First-principles data

As measured, C5H4N2O2 (P21/m) at ambient pressure has a volume of 10.17 Å³/atom (293 K, diffraction). At the HSE06+D3(BJ) level, monoclinic C5H4N2O2 in P21/m, monoclinic (4 GPa) shows a cell volume per atom of 8 Å³/atom.
At the DFT-PBEsol level, rhombohedral Mn3Cr5Fe3Si5 in R3m, rhombohedral (biaxially strained by -3% in the (0001) plane) (remark: doubtful) shows a cell volume per atom of 11 Å³/atom.
According to DFT (r2SCAN), hexagonal Mn2B3 in P63/mmc, hexagonal has a cell volume per atom of 8 Å³/atom.
According to DFT-PBEsol, WZn7 in Fm-3m has a cell volume per atom of 14 Å³/atom.
According to DFT-PBEsol, monoclinic LaCu2BiO2Te2 in Cm, monoclinic (remark: doubtful: it relaxed to a cell whose proportions differ from the given one's by over 8%) has a cell volume per atom of 19 Å³/atom.
At the hybrid DFT (HSE06) level, antifluorite Mg2C shows a cell volume per atom of 13 Å³/atom.
According to DFT-PBEsol, Pd3Zn2In in P4/mmm (-2.4% uniaxial strain along [100]) has a cell volume per atom of 15 Å³/atom.
According to MACE-MPA-0 (machine-learned potential), tetragonal BaVNiP2 in I-4m2, tetragonal has a cell volume per atom of 20 Å³/atom.
According to DFT (r2SCAN), orthorhombic Ir2Rh4Al3Ga3 in Pmmm, orthorhombic has a cell volume per atom of 13 Å³/atom.
According to MACE-MPA-0 (machine-learned potential), SrAu2SnSe4 in I222 (remark: doubtful: it relaxed to a cell whose proportions differ from the given one's by over 8%) has a cell volume per atom of 30 Å³/atom.
According to DFT (r2SCAN), orthorhombic Nb3CN2 in Immm, orthorhombic has a cell volume per atom of 11 Å³/atom.
According to WC, MnRhTe in F-43m has a cell volume per atom of 19 Å³/atom.
According to DFT (r2SCAN), CuMo8 in I4/mmm has a cell volume per atom of 15 Å³/atom.
At the MACE-MPA-0 (machine-learned potential) level, PdPtTi2 in Pm (remark: doubtful) shows a cell volume per atom of 16 Å³/atom.
At the SevenNet-l3i5 (machine-learned potential) level, tetragonal VAu in P4/mmm, tetragonal (+1.5% strain applied along the [001] axis) shows a cell volume per atom of 16 Å³/atom.
According to PET-OMat-S (machine-learned potential), trigonal SnMg2S3 in P3m1, trigonal has a cell volume per atom of 26 Å³/atom.
According to DFT (r2SCAN), Ba3Sr3Pb2SbGe3 in C2 has a cell volume per atom of 35 Å³/atom.
At the DFT (r2SCAN) level, monoclinic BaAgNiAl5 in C2/m, monoclinic (-1.5% strain applied along the [010] axis) shows a cell volume per atom of 19 Å³/atom.
According to rev-vdW-DF2, cubic C6N4 in P-43m, cubic has a cell volume per atom of 7 Å³/atom.
According to DFT (r2SCAN), orthorhombic BaSiO3 in P212121, orthorhombic (1.5 GPa) has a cell volume per atom of 16 Å³/atom.
At the DFT (r2SCAN) level, rhombohedral PbSn4Se5 in R-3m, rhombohedral shows a cell volume per atom of 28 Å³/atom.
Experimentally, V3Pb (Pm-3n) has a volume of 15.04 Å³/atom (diffraction). At the DFT-PBEsol level, A15 V3Pb in Pm-3n, cubic shows a cell volume per atom of 15 Å³/atom.
According to DFT-PBEsol, rhombohedral Sn3PtS7Te in R3m, rhombohedral (+1% strain applied along the [0001] axis) has a cell volume per atom of 24 Å³/atom.
At the SevenNet-0 (machine-learned potential) level, orthorhombic MgNi5 in Cmmm, orthorhombic shows a cell volume per atom of 12 Å³/atom.
When Ba2CuSi2O7 (P-421m) at ambient pressure is measured, the volume is 15.19 Å³/atom (diffraction). According to r2SCAN+rVV10, tetragonal Ba2CuSi2O7 in P-421m, tetragonal (4 GPa) has a cell volume per atom of 15 Å³/atom.
At the HSE06+D3(BJ) level, orthorhombic C2H6Br5SeTa in Cmc21, orthorhombic (biaxially strained by -0.8% in the (100) plane) shows a cell volume per atom of 19 Å³/atom.
According to MACE-MPA-0 (machine-learned potential), orthorhombic LaZr2Sn in Cmcm, orthorhombic has a cell volume per atom of 28 Å³/atom.
At the DFT-PBEsol level, orthorhombic CoNiSi4 in Pmmn, orthorhombic (biaxially strained by +3% in the (100) plane) shows a cell volume per atom of 13 Å³/atom.
At the SevenNet-l3i5 (machine-learned potential) level, tetragonal ZrTi2Si3 in I4/mmm, tetragonal shows a cell volume per atom of 17 Å³/atom.
According to SG4, rhombohedral NaLiTa2O6 in R3, rhombohedral (ordered R3 structure with 100% unlike-atom pairs) has a cell volume per atom of 11 Å³/atom.
According to rev-vdW-DF2, trigonal Zr4S2Se5Te in P3m1, trigonal (biaxially strained by -0.5% in the (0001) plane) has a cell volume per atom of 25 Å³/atom.
At the PET-OMAD-S (machine-learned potential) level, orthorhombic ZnGaSnAs3 in Imm2, orthorhombic shows a cell volume per atom of 24 Å³/atom.